[PET-MAD-S 1.6 (machine-learned potential)] InN4Sc2Y in I4/mmm, +0.75% strain applied along the [100] axis: volume = 12.6 Å³/atom
[PBEsol] AgCoO2 in R-3m, +0.75% strain applied along the [0001] axis: lattice constant a = 2.837 Å, lattice constant c = 18.50 Å, density = 7.679 g/cm³, mean distance to the nearest neighbour = 1.954 Å, shortest distance from Ag to its first shell of neighbours = 2.132 Å, longest distance from Ag to its first shell of neighbours = 2.132 Å [experiment: unstrained AgCoO2 (3-layer polytype, R-3m): a = 2.873, c = 18.336 Å (powder)]
[PBEsol] O6PbSnZr2 in P4/mmm (remark: doubtful): hole mass (harmonic mean over directions) = 0.425 m_e
[PBEsol] cotunnite HfO2 in Pnma, at 1.5 GPa: theoretical band gap = 3.27 eV [experiment: HfO2 (phase not stated) at ambient pressure: band gap 5.8 eV (approximate value)]
[GFN1-xTB (tight binding)] Al2AsGaP2 in Cm (remark: without LO-TO splitting): highest zone-center phonon = 404 cm-1
[r2SCAN] InH2F in P4/mmm, +0.75% uniaxial strain along [001]: density of states within about 0.2 eV of the Fermi level = 0.058 states/eV per atom, energy relative to the unstrained cell = 0.513 meV/atom, uniaxial stress, positive in tension = 1.747 GPa
[rSCAN] N2ScY in P4/mmm: volume = 13.1 Å³/atom
[WC] AgLiS2Zn in I-4m2: volume = 16.9 Å³/atom
[PBEsol] ordered Ba0.5Ca0.5ZrO3 in Cmmm (remark: doubtful: it includes the strain energy of another functional's geometry): energy relative to the Imm2 structure = 36.51 meV/atom
[WC] In4N5Y in I4/m, lattice parameters set to YSc4N5 values: theoretical band gap = 0.94 eV
[LDA (VWN)] SeTeTi in P3m1: density of states within about 0.2 eV of the Fermi level = 0.438 states/eV per atom
[GW (G0W0@PBE)] ordered Sc0.5Ga0.5N in R-3m: theoretical band gap = 2.58 eV
[PET-OMat-S (machine-learned potential)] NbTaCSi in R3m: volume = 14.3 Å³/atom
[rSCAN] AlB3N2P2 in P3m1: theoretical smallest direct gap = 0.997 eV
[PBEsol] AlN in Fm-3m: bulk modulus = 264 GPa [experiment: bulk modulus 304 GPa (shock compression equation of state)]
[LDA] MoS4Ti in Cm: volume = 16.9 Å³/atom